Ce3Sn [Pm-3m] by DFT (LDA) => DOS near EF (about ±0.2 eV) 3.282 states/eV per atom, ⟨vF⟩ 1.328 10⁵ m/s, electron spin polarization in an energy window around EF 23.25 %, maximum atom-resolved spin moment 0.368 Bohr magnetons
rhombohedral NiPt [R3̄m, No. 166] by DFT-PBE => DOS near EF (about ±0.2 eV) 1.405 states/eV per atom, ⟨vF⟩ 3.422 10⁵ m/s, electron spin polarization in an energy window around EF -64.41 %, maximum atom-resolved spin moment 0.806 Bohr magnetons [experiment: Ni0.5Pt0.5 (alloy, Fm-3m): ordered moment = 0.28 μB (for Ni, magnetic diffuse neutron scattering)]
trigonal Ti₂Pt₂SSe₇ [P3m1, No. 156] by optB86b-vdW => DOS near EF (about ±0.4 eV) 0.338 states/eV per atom
orthorhombic Al₃P₂N [Cmc2₁, No. 36] by DFT-PBEsol => direction-averaged hole mass mh (harmonic mean) 0.574 m₀, modulus of rigidity (Hill average) 56.46 GPa, modulus of elasticity (Hill average) 145.4 GPa, VRH Poisson's ratio 0.288, hardness (Vickers, empirical estimate) 8.525 GPa
2H-WSe₂ [P6₃/mmc, No. 194] by PBE0 => calculated Eg 2.16 eV [experiment: band gap = 1.2 eV (indirect)]
monoclinic AgSrAsS₃ [Cc, No. 9] by SCAN => calculated Eg 2.25 eV
GaAlN2 [P3m1] by DFT-PBE => density 4.623 g/cm³, average distance from each atom to its closest neighbor 1.922 Å
B1 TbAs, uniaxial [110] strain of -0.5% by DFT-PBEsol => DOS near EF (about ±0.2 eV) 3.028 states/eV per atom, ⟨vF⟩ 0.486 10⁵ m/s, electron spin polarization in an energy window around EF -95.64 %, maximum atom-resolved spin moment 5.802 Bohr magnetons, energy difference ΔE with respect to the unstrained lattice 0.240 meV atom⁻¹, uniaxial stress (+ tensile, − compressive) -0.499 GPa [experiment: unstrained TbAs (Fm-3m): ordered moment = 7.7 μB (for Tb, at a low temperature, by neutron diffraction)]
monoclinic YSc₂Al₃N₆ [C2/m, No. 12], ε_biax = +2% in the (001) plane by DFT-PBEsol => cell length a 5.391 Å, b 9.619 Å, c 5.218 Å, density 4.411 g/cm³, average distance from each atom to its closest neighbor 2.059 Å, shortest Y–X distance (X in the first shell) 2.302 Å
BaSrZr2O6 [P4/mmm], +1.6% uniaxial strain along [100] by DFT-PBEsol (remark: doubtful) => direction-averaged hole mass mh (harmonic mean) 1.247 m₀
monoclinic MgCdW₂O₈ [P2, No. 3], +3.6% strain along [001], no Poisson relaxation by DFT (r2SCAN) => energy difference ΔE with respect to the unstrained lattice 11.68 meV atom⁻¹, uniaxial stress (+ tensile, − compressive) 8.964 GPa
WMoS2Se2 [Cm], +1.5% biaxial strain in the (100) plane, other dimensions held by r2SCAN+D3(BJ) => average distance from each atom to its closest neighbor 2.451 Å, shortest S–X distance (X in the first shell) 2.400 Å, distance from S to its farthest first-shell neighbor 2.427 Å